When the (010) surface of La2CoMnO6 [P21/c] (10.8 Å film) is calculated with DFT (r2SCAN), the largest single-site spin moment (m_max) is 2.750 μ_B.
When the Ir_Zn defect in ZnGa2O4 spinel (site fraction 1/4) is calculated with DFT (r2SCAN) (remark: doubtful), the largest single-site spin moment (m_max) is 1.796 μ_B.
We ran hybrid DFT (HSE06) on the Re_Ga defect in rhombohedral InGaZnO4 [R3m] (site fraction 1/4) (remark: doubtful: differences from other cells or methods may come from unequal k-meshes, smearings or other settings) and found that its largest single-site spin moment (m_max) is 2.079 μ_B.
When trigonal Na16SbSe15 [P3m1] is calculated with DFT (LDA) (remark: doubtful: the moment doesn't fit the electron count, so bands are partly filled on this k-mesh), the largest single-site spin moment (m_max) is 0.363 μ_B.
We ran DFT (r2SCAN) on the neutral V_As defect in tetragonal BaMnFeAs2 [I-4m2] (25 atoms per supercell) and found that its largest single-site spin moment (m_max) is 4.134 μ_B.
We ran r²SCAN+rVV10 on ilmenite NiTiO3 (remark: not the ground state) and found that its largest single-site spin moment (m_max) is 1.659 μ_B. Experiment gives it an ordered moment of 2.3 μB (for Ni, neutron diffraction).
When the Re_Zn defect in stannite Cu2ZnGeS4 [I-42m] (site fraction 1/5) is calculated with MS0, the largest single-site spin moment (m_max) is 0.219 μ_B.
We ran DFT (r2SCAN) on the Lu_Hf defect in tetragonal Ba3Hf2O7 [I4/mmm] (site fraction 1/4) and found that its largest single-site spin moment (m_max) is 0.208 μ_B.
We ran HISS on the (100) surface of Li2MnTeO6 [C2] (9.5 Å film) and found that its largest single-site spin moment (m_max) is 2.762 μ_B.
We ran DFT (r2SCAN) on BaVS2O8 [R-3] and found that its largest single-site spin moment (m_max) is 2.460 μ_B.
We ran hybrid DFT (HSE06) on the S_Br defect in tetragonal K2PtBr4 [P4/mmm] (site fraction 1/16) (remark: doubtful: the result may have an error that comes from the set-up or the analysis) and found that its largest single-site spin moment (m_max) is 0.415 μ_B.
When Sr2Mn4Si3Ge [Amm2] is calculated with optB86b-vdW (remark: doubtful: the result may owe much to the strain of another method's geometry), the largest single-site spin moment (m_max) is 3.056 μ_B.
When the alpha-Cu3V2O8 (001) surface (12.1 Å slab) is calculated with DFT (r2SCAN), the largest single-site spin moment (m_max) is 0.695 μ_B.
We ran WC on orthorhombic Mg2Mn2TeSe3 [Fmm2] (remark: not the ground state) and found that its largest single-site spin moment (m_max) is 4.219 μ_B.
When the P_O defect in hexagonal CaO [P63/mmc] (site fraction 1/16) is calculated with DFT (r2SCAN) (remark: doubtful), the largest single-site spin moment (m_max) is 0.555 μ_B.
When the Cd_Li defect in hexagonal LiBa2CuP2 [P-6m2] (site fraction 1/4) is calculated with TASK, the largest single-site spin moment (m_max) is 0.072 μ_B.
We ran hybrid DFT (HSE06) on epsilon-Mn4N and found that its largest single-site spin moment (m_max) is 4.104 μ_B. Experimentally, it has an ordered moment of 3.8 μB (for Mn, 1a site).
We ran hybrid DFT (HSE06) on the monoclinic BaCuCrTe3 (010) surface [P21/m] (8.4 Å slab) and found that its largest single-site spin moment (m_max) is 3.569 μ_B.
We ran PBEsol+SOC on monoclinic Fe2P2O7 [C2/m] and found that its largest single-site spin moment (m_max) is 3.609 μ_B and its maximum absolute m_orb over all atomic sites is 0.038 μ_B.
We ran TASK on the orthorhombic Mn2ZrWO8 (010) surface [Cmmm] (10.5 Å slab) (remark: not the ground state) and found that its largest single-site spin moment (m_max) is 3.906 μ_B.
We ran DFT (r2SCAN) on orthorhombic Mg3VO4 [Cmmm] and found that its largest single-site spin moment (m_max) is 2.311 μ_B.
We ran hybrid DFT (HSE06) on monoclinic Cs4IrO4 [C2/m] and found that its largest single-site spin moment (m_max) is 1.427 μ_B.
When the cubic MnTe2 (001) surface [Pa-3] (6.3 Å slab) is calculated with hybrid DFT (HSE06), the largest single-site spin moment (m_max) is 3.996 μ_B.
When the rhombohedral AuCrTe2 (11-20) surface [R-3m] (5.9 Å slab) is calculated with HSE12s, the largest single-site spin moment (m_max) is 3.800 μ_B.
When the Bi_Cu defect in 3R-LaCuO2 (site fraction 1/8) is calculated with vdW-DF-cx (remark: doubtful: the result may have an error that comes from the set-up or the analysis), the largest single-site spin moment (m_max) is 0.598 μ_B.
When monoclinic HfMoSn2Se8 [C2/m] is calculated with hybrid DFT (HSE06), the largest single-site spin moment (m_max) is 1.660 μ_B.
We ran hybrid DFT (HSE06) on the trigonal InCdTiCl6 (11-20) surface [P312] (13.2 Å slab) and found that its largest single-site spin moment (m_max) is 0.870 μ_B.
When the Bi_S defect in triclinic Na2HSI [P-1] (site fraction 1/6) is calculated with r²SCAN+D4 (remark: doubtful: the result may have an error that comes from the set-up or the analysis), the largest single-site spin moment (m_max) is 0.055 μ_B.
We ran vdW-DF-cx on the tetragonal Hf2FePtSb2 (110) surface [I-42d] (6.6 Å slab) and found that its largest single-site spin moment (m_max) is 1.092 μ_B.
We ran DFT-PBEsol on the Zn_Ru defect in rhombohedral Ba2LaRuO6 [R-3] (site fraction 1/4) (remark: not the ground state) and found that its largest single-site spin moment (m_max) is 1.369 μ_B.
When trigonal Ga16BiSe15 [P3m1] is calculated with DFT (LDA) (remark: doubtful), the largest single-site spin moment (m_max) is 0.141 μ_B.
When Cu2MnSiS4 [Pmn21] is calculated with DFT (LDA), the largest single-site spin moment (m_max) is 4.563 μ_B. Measurements on it find an ordered moment of 4.1 μB (for Mn, 2 K, neutron powder diffraction).